Simulation summary

When a Sb(As) center in monoclinic AsP3Si2Zn2 (space group #5) (on 1 of 4 sublattice sites) is calculated with WC (remark: doubtful: it includes the strain energy of another functional's geometry), the substitution energy is 0.81 eV.
When the (110) surface of TiNbC2 (space group P4/mmm) (8.8 Å film) is calculated with r2SCAN, the work function is 3.83 eV.
We ran r2SCAN on an As(Ga)^{0} center (site 3 of 4) in rhombohedral ordered GaP0.875As0.125 (space group #146) (supercell size: 32 atoms) and found that its average outward breathing displacement of the defect's nearest neighbours is 0.029 angstrom and its largest displacement magnitude among host-lattice atoms is 0.288 angstrom.
We ran WC on orthorhombic Pb3STe3Zn (space group #38) and found that its V/N is 30.7 Å³/atom.
We ran r²SCAN+rVV10 on the (11-20) facet of rhombohedral platinum nickel fluoride PtNiF2 (space group #166) (film thickness 7.0 Å) and found that its average DOS within approximately ±0.2 eV of the Fermi level is 0.435 states/eV per atom, its spin polarization around the Fermi energy is -89.90 % and its largest atomic spin magnetic moment is 1.732 μ_B.
When the (110) facet of orthorhombic TiW intermetallic (space group #67) (film thickness 5.1 Å) is calculated with BEEF-vdW (remark: doubtful: it includes the strain energy of another functional's geometry), the surface energy is 2.76 J/m².
We ran r2SCAN on monoclinic indium gallium aluminum arsenide InGaAl3As5 (space group #8) and found that its V/N is 23.9 Å³/atom.
We ran r²SCAN+SOC on a Lu(Te) center (next to 3 As) in trigonal As2Ge2Te5 (space group #164) (20% Lu substitution) and found that its calculated highest occupied to lowest unoccupied eigenvalue gap is 0.000 eV.
When a 2D sheet of monoclinic Mo3S6Se4W2 (space group #8) (layer number N = 1) is calculated with optB88-vdW, the me* is 0.47 mₑ.
When tetragonal potassium silver selenide KAgSe (space group #129) is calculated with PET-MAD-S 1.6 (machine-learned potential), the V/N is 26.2 Å³/atom. Experimentally, it has a volume of 25.84 Å³/atom (diffraction).
We ran r²SCAN+D3(BJ) on the (001) surface of CaPd4P2 (space group P42/mnm) (3.7 Å film) and found that its average DOS within approximately ±0.2 eV of the Fermi level is 0.383 states/eV per atom.
When Br substituting for Se in Ba2Ag2SeTeF2 (space group P4mm) (1 in 4) is calculated with SevenNet-0 (machine-learned potential), the substitution energy is -0.79 eV.
When the (11-20) facet of rhombohedral titanium vanadium molybdenum carbide Ti2VMoC4 (space group #160) (film thickness 7.5 Å) is calculated with r²SCAN+SOC, the average DOS within approximately ±0.2 eV of the Fermi level is 0.391 states/eV per atom.
We ran rVV10 on a neutral Ti-on-Pt antisite (site 4 of 4) in TiPt4Se8Te2 (space group P3m1) (45-atom cell) and found that its average DOS within approximately ±0.4 eV of the Fermi level is 0.470 states/eV per atom, its spin polarization around the Fermi energy is 4.13 %, its total spin moment ms of the cell is 0.276 μ_B and its largest atomic spin magnetic moment is 0.095 μ_B.
When monoclinic lithium scandium iodide LiScI4 (space group #12) is calculated with rVV10, the isotropic shear modulus μ (Hill approximation) is 9.80 GPa, the Young's modulus (Voigt–Reuss–Hill average) is 24.88 GPa and the Poisson's ratio from the Hill-averaged bulk and shear moduli is 0.270.
We ran HSE06 on the (110) facet of cubic TaPtAl intermetallic (space group #216) (film thickness 19.1 Å) and found that its calculated band gap is 0.00 eV.
We ran r²SCAN+rVV10 on the (0001) surface of Sc4Pd2Ag (space group R-3m) (22.2 Å film) and found that its surface energy is 1.24 J/m².
When a Cd(Ag) center (next to 7 Ag, 2 Au and 2 Ga) in trigonal Au3Ag7Ga intermetallic (space group #143) (on 1 of 21 sublattice sites) is calculated with PBEsol, the substitution energy is -0.13 eV.
We ran HSE06 on the (100) surface of Ru2Rh3Pt4 (space group C2/m) (10.9 Å film) (remark: doubtful: it includes the strain energy of another functional's geometry) and found that its surface energy is 2.98 J/m².
We ran EV93 on the (0001) facet of rhombohedral Mg2In3 intermetallic (space group #166) (film thickness 12.2 Å) and found that its average DOS within approximately ±0.2 eV of the Fermi level is 0.568 states/eV per atom.
When tetragonal AcOSbSe2 (space group #129) is calculated with rVV10 (remark: without LO-TO splitting), the highest phonon wavenumber at q = 0 (without LO–TO splitting) is 433 cm^-1.
When a V(Ni)^{0} center (next to 2 Hf, 9 Ni and 1 P) in monoclinic hafnium nickel phosphide HfNi11P (space group #12) (26-atom cell, chemical potentials of the pure elements) is calculated with PBEsol, the ΔEf is 1.31 eV.
When the (11-20) surface of CaCu2S2 (space group P-3m1) (15.4 Å film) is calculated with HSE06, the calculated minimum vertical band gap is 2.278 eV.
We ran r2SCAN on Y2Ni2Sn (space group Immm) and found that its average DOS within approximately ±0.2 eV of the Fermi level is 0.669 states/eV per atom.
We ran r2SCAN on the (001) facet of orthorhombic gold silicide Au4Si (space group #20) (film thickness 3.9 Å) and found that its surface energy is 1.22 J/m².
We ran r2SCAN on the (110) facet of tetragonal tantalum molybdenum nitride TaMoN (space group #129) (film thickness 4.3 Å) and found that its work function is 3.78 eV.
We ran r2SCAN on a Pd(Si) center in FeSi-type ruthenium monosilicide (12.5% Pd substitution) and found that its a is 4.727 angstrom, its average nearest-neighbor distance at the 13-coordinate dopant site is 2.724 angstrom and its ΔV_atom/V_atom is 1.424 %.
We ran r2SCAN on the (11-20) facet of trigonal rubidium lithium palladium fluoride RbLiPdF6 (space group #149) (film thickness 5.2 Å) and found that its electron affinity (EA) is 6.77 eV.
When a Si(P) center (8-fold site) in monoclinic strontium cadmium phosphide Sr3Cd2P4 (space group #12) (on 1 of 16 sublattice sites) is calculated with HSE06, the calculated highest occupied to lowest unoccupied eigenvalue gap is 0.000 eV.
When tetragonal lead cadmium zinc selenide PbCdZn2Se4 (space group #82) is calculated with r2SCAN, the orientationally averaged effective hole mass (harmonic average) is 0.694 mₑ.
When V substituting for Ge in Hf2Ge (space group I4/mcm) (1 in 8) is calculated with HSEsol, the average DOS within approximately ±0.4 eV of the Fermi level is 0.535 states/eV per atom.
When the (010) facet of monoclinic tungsten diarsenide (space group #12) (film thickness 8.2 Å) is calculated with r2SCAN, the surface energy is 1.43 J/m².